DFT results

Within DFT (PBEsol), the (100) surface plane of iron aluminum boride (Fe2AlB2) (space group Cmmm) (7.2 Å thick layer) is found to have a net magnetic moment of 0.36 μB/atom. Within r2SCAN+rVV10, Fe3Co2Ni (space group Cmmm) is found to have a net magnetic moment of 2.23 μB/atom. Within DFT-LDA, Fe2CoPt (space group Immm) is found to have a net magnetic moment of 1.90 μB/atom. The (110) surface of Fe2CoNi (space group Pmmm) (4.1 Å film) was studied in DFT (PBEsol), where its net magnetic moment equals 2.06 μB/atom. Within DFT (PBE), Tl2VCS (space group P-6m2) is found to have a net magnetic moment of 0.17 μB/atom. Within HSE06 hybrid DFT, gadolinium lutetium oxide (GdLuO3) (space group Pnma) is found to have a net magnetic moment of 1.40 μB/atom. The (001) surface of IrCo (space group C2/m) (17.3 Å film) was studied in DFT (PBEsol) (remark: doubtful), where its net magnetic moment equals 0.64 μB/atom. A free-standing 2D crystal of chromium(III) oxide chloride (space group Pmmn) (1L) was studied in DFT (PBE), where its net magnetic moment equals 1.00 μB/atom. Within DFT-LDA, the (110) surface plane of iron cobalt boride (Fe3CoB2) (space group Fmm2) (3.5 Å thick layer) is found to have a net magnetic moment of 1.15 μB/atom. A sheet of Ta3VSe8 (space group C2/m) (1 layer) was studied in DFT-LDA, where its net magnetic moment equals 0.05 μB/atom. CaMnBi2 (space group P4/nmm) was studied in DFT (PBEsol) (remark: not the ground state), where its net magnetic moment equals 0.90 μB/atom. The (001) surface plane of Co2CuAl intermetallic (space group C2/c) (6.2 Å thick layer) was studied in r2SCAN meta-GGA, where its net magnetic moment equals 0.79 μB/atom. Within DFT (PBEsol), calcium cobalt nickel arsenide (CaCoNiAs2) (space group I-4m2) is found to have a net magnetic moment of 0.17 μB/atom. Within PW91, the (100) surface of Ni3Fe (space group Pmmn) (6.0 Å film) is found to have a net magnetic moment of 1.22 μB/atom. Within DFT (PBEsol), Ti2Fe3Ga intermetallic (space group P6_3/mmc) (remark: doubtful) is found to have a net magnetic moment of 0.55 μB/atom. Within rev-vdW-DF2, a sheet of O1-CoO2 (space group P-3m1) (4 layers) is found to have a net magnetic moment of 0.26 μB/atom. a rutile vanadium(IV) oxide(100) slab (6.8 Å thick layer) was studied in DFT (PBEsol), where its net magnetic moment equals 0.33 μB/atom. a Mn2SiGe(100) slab (space group P2_1) (4.6 Å thick layer) was studied in DFT (PBE), where its net magnetic moment equals 1.14 μB/atom. The (100) surface plane of tungsten vanadium oxide (WVO4) (space group Cmmm) (10.0 Å thick layer) was studied in DFT (PBE), where its net magnetic moment equals 0.28 μB/atom. A free-standing 2D crystal of vanadium trichloride was studied in HSE06 hybrid DFT, where its net magnetic moment equals 0.50 μB/atom. Within LDA (VWN), a L12 Pd3Fe(111) slab (9.0 Å thick layer) is found to have a net magnetic moment of 1.05 μB/atom. InMnPCl (space group R3m) was studied in rev-vdW-DF2, where its net magnetic moment equals 0.68 μB/atom. a Mn2Ba2OSe2F2(100) slab (space group I4/mmm) (8.5 Å thick layer) was studied in AM05, where its net magnetic moment equals 0.91 μB/atom. Within DFT (PBE), Na2ReI6 (space group R-3) is found to have a net magnetic moment of 0.33 μB/atom. Within DFT (PBE), manganese cobalt boride (MnCoB2) (space group Pmc2_1) is found to have a net magnetic moment of 0.49 μB/atom. Experiment gives Co0.5Mn0.5B (alloy, Pnma) a saturation moment per atom of 0.4245 μB (VSM). The (001) surface plane of FeNi2 intermetallic (space group P2/m) (6.0 Å thick layer) was studied in DFT (PBEsol), where its net magnetic moment equals 1.41 μB/atom. Within DFT-LDA, a manganese monophosphide(001) slab (space group Pnma) (5.8 Å thick layer) is found to have a net magnetic moment of 0.97 μB/atom. Pa4S7O (space group P-43m) was studied in DFT-LDA, where its net magnetic moment equals 0.25 μB/atom. V3CrTe6 (space group R-3) was studied in DFT (PBE), where its net magnetic moment equals 0.91 μB/atom. Within DFT (PBEsol), Al8AuCuCo2Mn4 (space group Fmmm) is found to have a net magnetic moment of 0.53 μB/atom. Within DFT (PBEsol), the (001) surface plane of cattierite (cobalt disulphide) (5.4 Å thick layer) is found to have a net magnetic moment of 0.33 μB/atom. a bcc elemental iron(001) slab (15.6 Å thick layer) was studied in PBE+rVV10L, where its net magnetic moment equals 2.43 μB/atom.